First-principles data

Compound & Symmetry & System & Theory & Remark & Result & experimental value \\
\hline
rock-salt NbC & Fm-3m & - & DFT-LDA & - & electronic density of states near the Fermi level (within about 0.2 eV) 0.357 states/eV per atom; average electron speed at the Fermi level 8.243 10⁵ m/s; polycrystalline shear modulus in the Voigt-Reuss-Hill approximation 228.8 GPa; E_VRH 559.9 GPa; elastic stiffness constant C11 760.3 GPa; elastic stiffness constant C12 126.0 GPa & shear modulus 188 GPa (B1, 300 K), Young's modulus 429 GPa (polycrystal, 300 K, nanoindentation), C11 620 GPa (rock salt, single crystal), C12 200 GPa (rock salt, single crystal) \\
Ga2BiSb3Te9 & - & 2D sheet & HSE06 hybrid DFT & doubtful: the step to a band edge, which was taken from another method's bands, may not hold here & conduction band minimum below the vacuum level 4.64 eV & - \\